We ran r2SCAN+D3(BJ) on magnesium nitride (P6_3/mmc) and found that its atomic volume is 12.3 Å³ per atom.

We ran DFT (PBEsol) on Au2Zn (C2/m) and found that its atomic volume is 15.9 Å³ per atom.

We ran r2SCANh on Zr3TiN4O2 (Cm) and found that its atomic volume is 13.1 Å³ per atom.

When InSbS4 (P2/m) (uniaxial strain ε = -1% along [010]) is calculated with optPBE-vdW, the atomic volume is 24.0 Å³ per atom.

We ran HISS+SOC on MgSc3Ru2 (P4/mmm) and found that its atomic volume is 18.9 Å³ per atom.

When LiZrIrSn (F-43m) is calculated with PET-MAD-S 1.6 (machine-learned potential), the atomic volume is 16.9 Å³ per atom.

When TaTiPd2Cu2Al2 (P-4m2) is calculated with MS-PBEl, the atomic volume is 14.5 Å³ per atom.

We ran GAM on Cu3Au-type Pt3Cd (+1.6% biaxial strain parallel to (001)) and found that its atomic volume is 17.0 Å³ per atom.

We ran hybrid DFT (HSE06) on Hf3TaC2N2 (P4/mmm) and found that its atomic volume is 11.6 Å³ per atom.

We ran OFR2 on CrB-type zirconium monosilicide (+1% biaxial strain parallel to (010)) and found that its atomic volume is 17.7 Å³ per atom. Experimentally, unstrained ZrSi (Cmcm) has a volume of 17.49 Å³/atom (diffraction).

When Fr2AgScBr2Cl4 (I4/mmm) is calculated with PET-MAD-S 1.6 (machine-learned potential), the atomic volume is 30.7 Å³ per atom.

We ran DFT (PBEsol) on Sc2Si3 (Imm2) and found that its atomic volume is 17.5 Å³ per atom.

We ran MACE-MPA-0 (machine-learned potential) on NiFe (Cmmm) and found that its atomic volume is 11.5 Å³ per atom. Experiment gives NiFe (P4/mmm) a volume of 11.49 Å³/atom (diffraction).

We ran DFT (r2SCAN) on Mn4Pd4BiSb3 (P-43m) and found that its atomic volume is 20.3 Å³ per atom.

We ran HISS on L12 Co3Pt (remark: doubtful: the cell isn't fully relaxed) and found that its atomic volume is 13.3 Å³ per atom.

We ran rigid-ion Morse (force field) on ordered Mg0.5Zn0.5O (R3m) (at 4 GPa) and found that its atomic volume is 11.6 Å³ per atom.

We ran rVV10 on 1T-TaTe2 (P-3m1) and found that its atomic volume is 28.2 Å³ per atom. In the lab, TaTe2 (C2/m) shows a volume of 26.32 Å³/atom (diffraction).

When tungsten aluminum boride MAB phase is calculated with r2SCAN+SOC, the atomic volume is 11.5 Å³ per atom.

When chalcopyrite-type zinc tin antimonide is calculated with PET-MAD-S 1.6+D3(BJ) (machine-learned potential), the atomic volume is 30.8 Å³ per atom.

We ran DFT (PBEsol) on TaVCu6Zn4 (I4/mmm) and found that its atomic volume is 12.6 Å³ per atom.

When Li2TlGaTe4 (I-4) (uniaxial strain ε = +1% along [001]) is calculated with PET-OMat-S (machine-learned potential), the atomic volume is 33.2 Å³ per atom.

We ran hybrid DFT (HSE06) on TaAuZn2 (Fm-3m) and found that its atomic volume is 15.7 Å³ per atom.

We ran PET-MAD-S 1.6 (machine-learned potential) on Mo3Rh5 (Amm2) and found that its atomic volume is 14.3 Å³ per atom.

When kesterite CZTS is calculated with DFT (PBEsol), the atomic volume is 19.4 Å³ per atom. As measured, it has a volume of 20.02 Å³/atom (293 K, diffraction).

When PbSb2O6-type strontium metaantimonate (P-31m) is calculated with DFT (r2SCAN), the atomic volume is 14.6 Å³ per atom. In experiments on it, the volume is 14.35 Å³/atom (294 K, diffraction).

When AuCd-type MoPt (-1.6% biaxial strain parallel to (010)) is calculated with DFT (PBEsol), the atomic volume is 14.6 Å³ per atom.

When Cd2Sn2S3Se (Cm) is calculated with SevenNet-l3i5 (machine-learned potential), the atomic volume is 26.4 Å³ per atom.

We ran DFT (r2SCAN) on ordered ScTe0.5Se1.5 (P1) and found that its atomic volume is 26.2 Å³ per atom.

We ran PBEsol+D4 on K2Li4PSb (Pmm2) and found that its atomic volume is 23.6 Å³ per atom.

When Ba3ZnN2O (P4/mmm) is calculated with hybrid DFT (HSE06), the atomic volume is 22.0 Å³ per atom.

We ran PET-MAD-S 1.6+D3(BJ) (machine-learned potential) on ZrSn5N8 (R-3m) and found that its atomic volume is 13.1 Å³ per atom.

We ran DFT (PBEsol) on MgPtSi (F-43m) and found that its atomic volume is 17.3 Å³ per atom.